Calculated properties

α-PbO2-type TiO<sub>2</sub> / r2SCAN meta-GGA / unit-cell edge length a: 4.546 angstrom / b-axis length: 5.513 angstrom / lattice parameter c: 4.894 angstrom [measured: a = 4.531, b = 5.501, c = 4.906 Å (powder, on the paper's own axes)]
InAlPSb (R3m), Se substituting for Sb, 1 in 7 / DFT (PBE) / unit-cell edge length a: 4.248 angstrom / lattice parameter c: 21.30 angstrom / average of the 4 shortest interatomic distances from the doping site: 2.685 angstrom / atomic volume change ΔΩ/Ω<sub>0</sub>: -0.993 %
WMoGe2Si2 (P4mm) / r2SCAN meta-GGA / unit-cell edge length a: 3.265 angstrom / lattice parameter c: 8.002 angstrom
delta-HfN, C<sub>N</sub> defect, substituted fraction x = 1/16 / DFT (PBE) / unit-cell edge length a: 4.542 angstrom / average of the 6 shortest interatomic distances from the doping site: 2.252 angstrom / atomic volume change ΔΩ/Ω<sub>0</sub>: 0.479 %
TaMoS<sub>4</sub> (P-6m2, hexagonal), Cl<sub>S</sub> defect (next to 3 Mo), Cl doping level: 6.25% / PBE+D3(BJ) / unit-cell edge length a: 3.228 angstrom / lattice parameter c: 11.89 angstrom / average of the 3 shortest interatomic distances from the doping site: 2.480 angstrom / atomic volume change ΔΩ/Ω<sub>0</sub>: -0.852 %
molybdenite (MoS<sub>2</sub>) (P6<sub>3</sub>/mmc, hexagonal), Fe<sub>Mo</sub> defect, substituted fraction x = 1/8 / PBE+D3(BJ) / unit-cell edge length a: 3.146 angstrom / lattice parameter c: 12.01 angstrom / average of the 6 shortest interatomic distances from the doping site: 2.323 angstrom / atomic volume change ΔΩ/Ω<sub>0</sub>: -0.592 %
orthorhombic PtSi (Pnma), Ge substituting for Si, 25% Ge / DFT (PBEsol) / unit-cell edge length a: 5.629 angstrom / b-axis length: 3.630 angstrom / lattice parameter c: 5.958 angstrom / average of the 8 shortest interatomic distances from the doping site: 2.655 angstrom / atomic volume change ΔΩ/Ω<sub>0</sub>: 2.196 %
ordered Cd<sub>0.5</sub>Zn<sub>0.5</sub>Se (P3m1, trigonal) / DFT (PBE) / unit-cell edge length a: 4.199 angstrom / lattice parameter c: 6.936 angstrom
Li<sub>2</sub>NbOsO<sub>6</sub> (R-3, rhombohedral), Sb<sub>Nb</sub> defect, substituted fraction x = 1/4 / DFT (PBEsol) / unit-cell edge length a: 5.129 angstrom / lattice parameter c: 13.63 angstrom / average of the 6 shortest interatomic distances from the doping site: 2.009 angstrom / atomic volume change ΔΩ/Ω<sub>0</sub>: -0.249 %
ordered TiSi<sub>0.625</sub>Ge<sub>0.375</sub> (P2/m, monoclinic) / DFT (PBEsol) / unit-cell edge length a: 4.326 angstrom / b-axis length: 3.616 angstrom / lattice parameter c: 15.10 angstrom
ordered Hf<sub>0.5</sub>Ti<sub>0.5</sub>O<sub>2</sub> (I-4m2, tetragonal), N<sub>O</sub> defect (next to 2 Hf and 1 Ti), substituted fraction x = 1/20 / DFT (PBE) / unit-cell edge length a: 3.936 angstrom / lattice parameter c: 10.15 angstrom / average of the 3 shortest interatomic distances from the doping site: 2.071 angstrom / atomic volume change ΔΩ/Ω<sub>0</sub>: 0.728 %
LiC (Immm), Mg substituting for Li, under -1.5% of biaxial strain in the (100) plane, 25% Mg / DFT (PBE) / unit-cell edge length a: 3.554 angstrom / b-axis length: 4.757 angstrom / lattice parameter c: 5.286 angstrom / average of the 2 shortest interatomic distances from the doping site: 2.169 angstrom / atomic volume change ΔΩ/Ω<sub>0</sub>: -3.128 %
AlPS<sub>4</sub> (I-4, tetragonal) / DFT (PBEsol) / unit-cell edge length a: 5.516 angstrom / lattice parameter c: 8.605 angstrom / volumetric mass density: 2.361 g cm⁻³ / ⟨d<sub>NN</sub>⟩: 2.093 angstrom / separation of the closest pair of atoms: 2.056 angstrom
HfSeS (P-3m1, trigonal), Sn<sub>Hf</sub> defect (next to 6 Se), substituted fraction x = 1/12 / PBE+D3(BJ) / unit-cell edge length a: 3.665 angstrom / lattice parameter c: 23.76 angstrom / average of the 6 shortest interatomic distances from the doping site: 2.714 angstrom / atomic volume change ΔΩ/Ω<sub>0</sub>: 0.932 %
ordered Cs<sub>0.75</sub>Rb<sub>0.25</sub>Br<sub>0.5</sub>I<sub>0.5</sub> (R-3m, rhombohedral) / DFT (PBEsol) / unit-cell edge length a: 5.161 angstrom / lattice parameter c: 51.07 angstrom / volumetric mass density: 3.797 g cm⁻³ / ⟨d<sub>NN</sub>⟩: 3.629 angstrom / separation of the closest pair of atoms: 3.491 angstrom
Cu<sub>2</sub>O (P4<sub>2</sub>/nnm, tetragonal), Zn<sub>Cu</sub> defect, (001)-oriented, in-plane biaxial strain of -1.5%, 1 of 16 sites doped / DFT (PBEsol) / unit-cell edge length a: 4.170 angstrom / lattice parameter c: 4.384 angstrom / average of the 2 shortest interatomic distances from the doping site: 1.936 angstrom / atomic volume change ΔΩ/Ω<sub>0</sub>: 1.399 %